DFT results

Formula	Symmetry	Case	Functional	Volume [Å³/atom]	measured
D022 TaPd3	I4/mmm, #139	under uniaxial strain of +3.6% in the [100] direction	r2SCAN+SOC	15.3	unstrained TaPd3 (I4/mmm): volume = 15.01 Å³/atom (diffraction)
Mg2SeTe	R-3m	-	rMS-RPBEl	23.9	-